Calculated properties

With GGA-PBEsol, we obtain for YMoSbO6 (space group Pca21) a cell volume per atom of 13 Å³/atom.
With LDA, we obtain for Sb4Te2Se (space group R-3m, #166) a cell volume per atom of 29 Å³/atom.
With r²SCAN, we obtain for CaSnN2 (space group Pna2_1, #33) a cell volume per atom of 16 Å³/atom.
With r2SCAN+rVV10, we obtain for RbNaZn2P2 (space group Pmma) a cell volume per atom of 23 Å³/atom.
With r²SCAN, we obtain for cubic perovskite YRh3B a cell volume per atom of 15 Å³/atom. In the lab, YRh3B (Pm-3m) shows a volume of 14.44 Å³/atom (diffraction).
With r2SCAN+rVV10, we obtain for SiP2OF2 (space group P1) a cell volume per atom of 18 Å³/atom.
With r²SCAN, we obtain for KCu2S2 (space group I4/mmm, #139) a cell volume per atom of 19 Å³/atom.
With r²SCAN, we obtain for Zr4PdP (space group P4/mcc) a cell volume per atom of 19 Å³/atom.
Calculations on Zr2Re12P7 (space group P-6, #174) with GGA-PBEsol yield a cell volume per atom of 14 Å³/atom.
Calculations on Li6BeO4 (space group Fd-3m, #227) with r²SCAN yield a cell volume per atom of 8 Å³/atom.
With r2SCAN+D4, we obtain for AgI (space group R3m, #160) a cell volume per atom of 32 Å³/atom. Experimentally, AgI (P6mm) has a volume of 34.45 Å³/atom (diffraction).
Calculations on LiMnAs (space group P4/nmm, #129) with r2SCAN+rVV10 yield a cell volume per atom of 17 Å³/atom. Measurements on it find a volume of 18.72 Å³/atom (diffraction).
With GGA-PBEsol, we obtain for Zr5Si3S (space group P63/mcm) a cell volume per atom of 18 Å³/atom.
Calculations on CaCu4Al (space group Cmmm, #65) with r²SCAN yield a cell volume per atom of 15 Å³/atom.
Calculations on DyPd2Sn (space group Fm-3m) with r²SCAN yield a cell volume per atom of 19 Å³/atom. Experimentally, DyPd2Sn (Fm-3m) has a volume of 18.97 Å³/atom (diffraction).
With r²SCAN, we obtain for NbOCl3·H2O (space group P1, #1) a cell volume per atom of 20 Å³/atom.
Calculations on MgTi2Rh2Sn2 (space group I-42d, #122) with r²SCAN yield a cell volume per atom of 18 Å³/atom.
With r²SCAN, we obtain for Ta2Ni3Se8 (space group Pbam, #55) a cell volume per atom of 22 Å³/atom.
Calculations on SbSeI (space group Pnma, #62) with PBE+D3 yield a cell volume per atom of 31 Å³/atom. In the lab, it shows a volume of 31.15 Å³/atom (diffraction).
With r²SCAN, we obtain for CsLa2CuSe4 (space group Cmcm, #63) a cell volume per atom of 30 Å³/atom. Experiment gives it a volume of 29.83 Å³/atom (diffraction).
Calculations on Ba3PbN (space group P4/mmm, #123) with r²SCAN yield a cell volume per atom of 34 Å³/atom.
With r²SCAN, we obtain for CaGa2P2 (space group P6_3/mmc, #194) a cell volume per atom of 21 Å³/atom.
Calculations on LaMgPb (space group I4/mmm, #139) with r2SCAN+rVV10 yield a cell volume per atom of 29 Å³/atom.
With r²SCAN, we obtain for TmRh4Al (space group I4/mmm, #139) a cell volume per atom of 15 Å³/atom.